Computed values

GeIn₂MgN₄ in I-4, tetragonal, using the MgGa₂GeN₄ cell parameters
functional: DD-r2SCANH
theoretical E_g^dir: 3.237 eV

Br₆Li₂Th in P-31m, trigonal
functional: HSE06+D3(BJ)
theoretical E_g^dir: 5.423 eV
m_h* (harmonic average over directions): 1.063 m0
G_Hill: 9.84 GPa
Hill-averaged Young's modulus: 25.00 GPa
second-order elastic constant C11: 41.25 GPa
second-order elastic constant C12: 12.70 GPa

SrSO₄ (strontium sulfate) in I4₁/amd, tetragonal
functional: DFT-HSE06
theoretical E_g^dir: 7.674 eV

AlBN₂ in Pm, monoclinic, +1% strain applied along the [100] axis
functional: DFT-HSE06
theoretical E_g^dir: 4.376 eV

MgGeN2 in R3m, +0.5% uniaxial strain along [0001]
functional: DFT-r2SCAN
theoretical E_g^dir: 0.609 eV
expt.: MgGeN2 (Pna21): band gap 4.28 eV (film, optical transmittance)

Ca₂SiTe₄ in I-42m, tetragonal
functional: PBEsol+SOC
theoretical E_g^dir: 1.363 eV

CuInSiTe₄ in I-4, tetragonal
functional: v2-sregTM
theoretical E_g^dir: 1.270 eV

GaInP₆Y₄ in Cm, monoclinic
functional: evGW@r2SCAN
theoretical E_g^dir: 0.622 eV

HgMgTe₂ in Pmn2₁, orthorhombic, at a pressure of 3 GPa
functional: TASK
theoretical E_g^dir: 1.687 eV

MgO₂Zn in Pmmn, orthorhombic, (100) plane strained biaxially by +3%
functional: DFT-HSE06
theoretical E_g^dir: 4.228 eV
expt.: MgO2Zn (alloy, P63mc): band gap 4.5 eV (film)

Ba₂BrInO₃ in P4/nmm, tetragonal
functional: GW (G₀W₀@PBE)
theoretical E_g^dir: 3.710 eV

LaTaO₄ (lanthanum tantalate) in I4₁/amd, tetragonal
functional: DFT-HSE06
theoretical E_g^dir: 6.176 eV

MoS₄Sn in I-4, tetragonal
functional: evGW0@PBEsol
remark: doubtful
theoretical E_g^dir: 0.761 eV

ZnS (zinc(II) sulfide) in P6₂22, hexagonal
functional: HSE06+D3(BJ)
theoretical E_g^dir: 3.118 eV
expt.: ZnS (zincblende, F-43m): band gap 3.66 eV (300 K)

HfS₆TiZr in P3m1, trigonal, -0.75% strain applied along the [11-20] axis
functional: HISS
theoretical E_g^dir: 1.647 eV

Al₂Cs₂P₂S in C2/m, monoclinic, ε_biax = +2% in the (001) plane, all other strains zero
functional: SCAN
theoretical E_g^dir: 2.393 eV